Calculated properties

MoW₂Si₆, (001) film, thickness ≈ 10 Å, indexed as {100} in the underlying tetragonal cell | PBEsol | density of states within about 0.2 eV of the Fermi level: 0.496 states/eV per atom
tetragonal rutile vanadium dioxide, (1 0 0) surface plane, t_film = 11.3 Å | LDA (remark: doubtful: it includes the strain energy of another functional's geometry) | surface energy: 1.0 J/m²
ZnSnO3 (C2/m), (001) surface, 11.8 Å film | HSE06@PBE | theoretical band gap: 3.2 eV [experiment: bulk ZnSnO3 (R-3): optical gap 3.7 eV (at an unstated temperature, by optical absorption)]
Hf3Zr2C2N3 (R3m), Ta substituting for Zr (next to 6 N), 16.7% Ta | LAK | density of states within about 0.4 eV of the Fermi level: 0.216 states/eV per atom
aluminum antimonide (P3m1, no. 156), neutral H at an interstitial site (Hᵢ), 36-atom simulation cell, +0.8% equibiaxial strain parallel to (0001) | PBEsol | largest shift of a host atom: 0.676 Å
C54 titanium digermanide, (1 0 0) surface plane, t_film = 3.7 Å | r2SCAN+D3(BJ)-ATM | theoretical band gap: 0.0 eV [experiment: bulk TiGe2 (Fddd): band gap 0 eV (metallic, no gap)]
Ni₃Co₄Fe (P3m1, no. 156), Ga substitutional on Co (GaCo) (next to 6 Co, 3 Fe and 3 Ni), doped with 25% gallium | r2SCAN | density of states within about 0.4 eV of the Fermi level: 0.865 states/eV per atom | spin polarisation near the Fermi level: -65.12 % | net spin moment of the cell: 9.954 μB | largest spin moment on one atom: 2.595 μB
bcc indium, (1 1 1) surface plane, t_film = 9.7 Å | r2SCAN | surface energy: 0.3 J/m² [experiment: In (I4/mmm): mean surface energy 0.63 J/m² (generally measured just below melting point)]